Task: estimate the MACE-MPA-0 (machine-learned potential) result for LuPtSi (I41md).
Answer: bulk modulus 117 GPa

Q: What does PBEsol give for LiTiRhSn (F4̄3m)?
A: The bulk modulus is 140 GPa.

Q: What does SevenNet-l3i5 (machine-learned potential) give for Sc₆Ru₃Ir₂ (Immm)?
A: The bulk modulus is 120 GPa.

Task: estimate the PBEsol result for TiMoCo₆ (Fm3̄m).
Answer: bulk modulus 268 GPa

Task: estimate the r2SCAN result for TaNb₆ (I4/mmm).
Answer: bulk modulus 179 GPa

Task: estimate the SevenNet-0 (machine-learned potential) result for SrCaNb₂O₆ (Pmn2₁).
Answer: bulk modulus 160 GPa

Task: estimate the MACE-MPA-0 (machine-learned potential) result for MnCu₁₄Sn (P4/mmm).
Answer: bulk modulus 123 GPa

Task: estimate the PET-MAD-S 1.6 (machine-learned potential) result for NaCdF₃ (R3c).
Answer: bulk modulus 56 GPa

Task: estimate the MACE-MPA-0 (machine-learned potential) result for NaLu₂NbO₆ (P2₁/c) (remark: doubtful: the cell is unstable against strain in DFT).
Answer: bulk modulus 100 GPa

Q: What does PET-MAD-S 1.6 (machine-learned potential) give for Ca₆Si₂NF (Fm3̄m)?
A: The bulk modulus is 51 GPa.

Q: What does SevenNet-l3i5 (machine-learned potential) give for Zn₃SnSi₂O₈ (C2/m)?
A: The bulk modulus is 67 GPa.

Q: What does PBEsol give for NbCo₂Ag (Pm3̄m)?
A: The bulk modulus is 193 GPa.

Q: What does r2SCAN give for La₂O₃ (P3̄m1) (on the lattice of Pu2O3)?
A: The bulk modulus is 185 GPa.
Experiment gives La2O3 (P-3m1) a bulk modulus of 102 GPa (powder, high-pressure X-ray diffraction).

Task: estimate the r2SCAN result for α-Sn.
Answer: bulk modulus 38 GPa
When Sn (Fd-3m) is measured, the bulk modulus is 42.6 GPa (α (diamond cubic)).

Q: What does EAM (force field) give for Pt₃Ni₄Cu (I4/mmm)?
A: The bulk modulus is 196 GPa.

Q: What does PET-OMAD-S (machine-learned potential) give for Hf₄NbN₄ (I4/m)?
A: The bulk modulus is 234 GPa.